ordered HgSe₀.₂₅Te₀.₇₅ (No. 156) by vdW-DF2 -> formation energy per atom 0.04 eV atom⁻¹
ordered In₀.₅Al₀.₅N (No. 156), +0.5% biaxial strain in the (11-20) plane by GW (G0W0 from r2SCAN) -> calculated smallest direct gap 2.083 eV; vs lab value: In0.5Al0.5N (alloy, wurtzite, P63mc): optical gap = 2.56 eV (film, sputtered on sapphire, degenerate n-type 10^20-10^21 cm-3, Burstein-Moss shifted)
MgMoBr₆ (No. 148) by PBEsol+DMFT -> calculated band gap 0.00 eV
Cs2HgBr3Cl (Cm) by DFT (r2SCAN) (remark: without LO-TO splitting) -> top zone-centre optical mode 279 cm⁻¹
ScNi₂Pb (No. 225) by hybrid DFT (HSE06) -> formation energy per atom -0.40 eV atom⁻¹
RbLi₂SbBr₆ (No. 148) by DFT (PBEsol) -> compression modulus 13 GPa
Ta₄Re (No. 166) by DFT (PBEsol) (remark: without LO-TO splitting) -> top zone-centre optical mode 192 cm⁻¹
ordered MgVI₁.₅Br₂.₅ (No. 8) by r2SCAN+D3(BJ)-ATM (remark: not the ground state) -> formation energy per atom -1.52 eV atom⁻¹
3R-niobium disulphide by HSE06+D3(BJ) -> frequency of the lowest Γ-point optical mode (negative values denote imaginary frequencies) 237.3 cm⁻¹
Cs₂Na₂OAt₂ (No. 139) by DFT (PBEsol) -> cell volume per atom 35.9 Å3/atom
ordered Pt₅Sn₀.₅Ge₀.₅ (No. 2) by DFT (r2SCAN) -> frequency of the lowest Γ-point optical mode (negative values denote imaginary frequencies) -26.25 cm⁻¹
chromium tetraboride (No. 71), +1.6% uniaxial strain along [100], other dimensions held by AM05 -> DOS within ~0.2 eV of EF 0.123 states/eV per atom
LiGaSSe (No. 24) by SevenNet-0 (machine-learned potential) -> formation energy per atom -0.97 eV atom⁻¹
CsCl-type CoFe, -2.4% biaxial strain in the (110) plane by r2SCAN+rVV10 -> DOS within ~0.2 eV of EF 0.384 states/eV per atom, average Fermi velocity 6.127 10⁵ m/s, near-EF spin polarization -33.34 %, maximum local spin moment 3.050 Bohr magnetons, energy relative to the unstrained structure 19.32 meV atom⁻¹, mean in-plane stress (negative in compression) -12.12 GPa; vs lab value: unstrained CoFe (CuZn type, Pm-3m): ordered moment = 3 μB (for Fe, ordered state)
niobium(II) oxide (No. 129), on the lattice of VO by DFT (r2SCAN) -> DOS within ~0.2 eV of EF 0.335 states/eV per atom, average Fermi velocity 7.327 10⁵ m/s
ZrTiCuIn (No. 99) by WC -> DOS within ~0.2 eV of EF 0.858 states/eV per atom
BiSbAlS4Br (Cm), -2.4% biaxial strain in the (001) plane by HSE06+D3(BJ) -> calculated smallest direct gap 2.312 eV, energy relative to the unstrained structure 8.450 meV atom⁻¹, mean in-plane stress (negative in compression) -2.568 GPa
Lu₂O₂Te (No. 164), +0.5% biaxial strain in the (10-10) plane by DFT (r2SCAN) (remark: without LO-TO splitting) -> top zone-centre optical mode 476 cm⁻¹
Bi2Pd (C2/m) by HSEsol -> calculated band gap 0.00 eV; vs lab value: Bi2Pd (I4/mmm): band gap = 0 eV (a metal, no gap)
Hg3ZnS3Se (P3m1) by mTASK -> calculated smallest direct gap 0.560 eV
Ti₂CoS₃ (No. 182) by DFT (PBEsol) (remark: not the ground state; doubtful: the cell and its end members may not have kept one structure) -> enthalpy of mixing ΔH_mix from the P63/mmc end members TiS and CoS 107.8 meV atom⁻¹
ordered Mg₀.₂Zn₀.₈O (No. 139), +0.75% biaxial strain in the (100) plane by rigid-ion Morse (force field) -> cell volume per atom 9.2 Å3/atom
NaMoAl₂F₆ (No. 225), on the lattice of NaMoTl2F6 by DFT (PBEsol) -> frequency of the lowest Γ-point optical mode (negative values denote imaginary frequencies) -155.8 cm⁻¹
Mg3Ir2RhGa3 (P-62m) by PET-OMAD-S (machine-learned potential) -> formation energy per atom -0.47 eV atom⁻¹
Rb₂SrPb₂Se₄ (No. 12) by DFT (r2SCAN) (remark: without LO-TO splitting) -> top zone-centre optical mode 179 cm⁻¹
LaBi₂O₄Br (No. 123), +0.8% uniaxial strain along [100] by DFT (PBEsol) (remark: without LO-TO splitting) -> top zone-centre optical mode 497 cm⁻¹
LiBaSF (No. 129) by r2SCAN+D4 -> cell volume per atom 19.7 Å3/atom
PdNi₃Si₄ (No. 38), -1% biaxial strain in the (100) plane by vdW-DF-cx -> DOS within ~0.2 eV of EF 0.271 states/eV per atom
KNaMg2Si4O10F2 (C2/m), -1.5% uniaxial strain along [100] by PET-MAD-S 1.6 (machine-learned potential) -> cell volume per atom 12.0 Å3/atom; vs lab value: unstrained KNaMg2Si4O10F2 (C2/m): volume = 12.02 Å³/atom (diffraction)
Zr6SeS3 (Amm2) by r2SCAN+D3(BJ) -> cell volume per atom 19.7 Å3/atom
SrCaAuAl (No. 38) by PET-OMAD-S (machine-learned potential) -> formation energy per atom -0.46 eV atom⁻¹
RbMg₄Bi₃ (No. 123) by PET-OMat-S (machine-learned potential) -> second-order elastic constant C44 5.59 GPa, Poisson's ratio νH in the Hill approximation 0.290, longitudinal wave velocity of the polycrystalline aggregate 2.486 km s⁻¹, polycrystalline transverse sound velocity 1.352 km s⁻¹, θD from elastic constants 138.9 K